Simulation summary

Ni by GGA-PBE -> net magnetic moment 0.64 μB per atom [experiment: saturation moment per atom = 0.6 μB (bulk value)]
cubic Zn16CuFe6Nb6 (space group Fm-3m, #225) by GGA-PBE -> net magnetic moment 0.45 μB per atom
FePtNi6 (space group Fm-3m) by GGA-PBEsol -> net magnetic moment 0.87 μB per atom
orthorhombic NiPtCo2Fe4 (space group Amm2, #38) by GGA-PBEsol -> net magnetic moment 1.89 μB per atom
monoclinic Al2CuTi3 (space group P2/m, #10) by GGA-PBE -> net magnetic moment 0.10 μB per atom
monoclinic RuTiO4 (space group P2_1/c, #14), +1% equibiaxial strain in (010) by GGA-PBE -> net magnetic moment 0.10 μB per atom
bcc Fe (space group Im-3m) by revPBE -> net magnetic moment 2.26 μB per atom [experiment: saturation moment per atom = 2.216 μB (near 0 K)]
orthorhombic TaCrO4 (space group Cmmm, #65), under biaxial strain of -3% in the (001) plane, other dimensions fixed by r2SCAN meta-GGA -> net magnetic moment 0.50 μB per atom
trigonal NiAgSrF6 (space group P-31c, #163) by PBE+U -> net magnetic moment 0.11 μB per atom
WMoZn12 (space group R-3m) by PW91 -> net magnetic moment 0.03 μB per atom
orthorhombic Co3Rh (space group Cmmm, #65), +1.6% equibiaxial strain in (010) by r2SCAN meta-GGA -> net magnetic moment 1.69 μB per atom
monoclinic MnSbSe2I (space group C2/m, #12), +1.5% equibiaxial strain in (001) by GGA-PBE -> net magnetic moment 1.00 μB per atom
cubic AlMo4S8 (space group F-43m, #216) by r2SCAN meta-GGA -> net magnetic moment 0.08 μB per atom
CaCu5-type Ni5La, under biaxial strain of +1.6% in the (0001) plane, other dimensions fixed by PW91 -> net magnetic moment 0.24 μB per atom
orthorhombic HFeO2 (space group Pmn2_1, #31), [100]–[001] shear strain: +4.5% by DFT-LDA -> net magnetic moment 0.25 μB per atom
Cs2AgNi3F12 (space group R-3m) by PBE+U -> net magnetic moment 0.18 μB per atom
triclinic MnRu2Ca3O9 (space group P1, #1) by PBE+U -> net magnetic moment 0.33 μB per atom
rhombohedral NiFe3Li4O8 (space group R-3m, #166) by WC -> net magnetic moment 0.33 μB per atom
monoclinic VNbTi2O8 (space group C2/m, #12) by DFT-LDA -> net magnetic moment 0.16 μB per atom
cubic FeRb3F6 (space group Fm-3m, #225) by PBE+U -> net magnetic moment 0.50 μB per atom
CaMn2Pb2 (space group I4/mmm), spins alternating (100) planes by WC -> net magnetic moment 0.00 μB per atom
orthorhombic Sn3Co2Fe (space group Cmmm, #65), under uniaxial strain of +0.5% in the [100] direction by GGA-PBE -> net magnetic moment 0.27 μB per atom
cubic Fe2KS6 (space group Fd-3m, #227), P = 8 GPa by GGA-PBE (remark: not the ground state) -> net magnetic moment 0.29 μB per atom
orthorhombic CoMnLa (space group Imma, #74), -3% equibiaxial strain in (001) by LDA (VWN) -> net magnetic moment 0.98 μB per atom
orthorhombic Pb2Co3Fe3C2 (space group Pmmm, #47), +1.5% equibiaxial strain in (100) by optB86b-vdW -> net magnetic moment 0.59 μB per atom
CoRhPt2Cu2 (space group Pmm2), on the lattice of CoRhNi2Cu2 by GGA-PBEsol -> net magnetic moment 0.41 μB per atom
tetragonal FeMnSr2O6 (space group P4/mmm, #123) by DFT-LDA -> net magnetic moment 0.62 μB per atom
L10 FeNi by RPBE -> net magnetic moment 1.70 μB per atom [experiment: Fe0.5Ni0.5 (alloy, Fm-3m): saturation moment per atom = 1.69 μB (experimental value quoted from Swartzendruber et al.)]
PdNi2 (space group C2/c), -1.6% biaxial strain in the (010) plane by PW91 -> net magnetic moment 0.54 μB per atom
monoclinic V2NiAg2F14 (space group C2/m, #12) by r2SCAN meta-GGA -> net magnetic moment 0.21 μB per atom
tetragonal NiIrCa3O7 (space group I4mm, #107) by PBE+U -> net magnetic moment 0.15 μB per atom
trigonal RePtSe4 (space group P3m1, #156), P = 4.5 GPa by r²SCAN+rVV10 -> net magnetic moment 0.17 μB per atom